Calculated properties

At the PET-OMat-S (machine-learned potential) level, Au6BSn2 [Fm-3m] shows a volume of 18.8 Å³ per atom.
At the rVV10 level, W3SnS7Se [P3m1] shows a volume of 20.0 Å³ per atom.
At the GGA-PBEsol level, In3Al2AsSb4 [R3m] (+2% biaxial strain in the (10-10) plane) shows a volume of 31.8 Å³ per atom.
According to PET-OMAD-S (machine-learned potential), Au3Cu [I4/mmm] (+1.2% biaxial strain in the (100) plane) has a volume of 15.7 Å³ per atom. When unstrained Au3Cu (Pm-3m) is measured, the volume is 17.07 Å³/atom (diffraction).
According to rVV10, Cu2SnSiO6 [Pmm2] (remark: not the ground state) has a volume of 12.4 Å³ per atom.
According to r²SCAN+rVV10, Zr5VC6 [P-3m1] has a volume of 12.3 Å³ per atom.
At the LDA level, Mg4N2BrI [R-3m] shows a volume of 16.1 Å³ per atom.
At the SCAN level, RuCuP [F-43m] shows a volume of 13.3 Å³ per atom.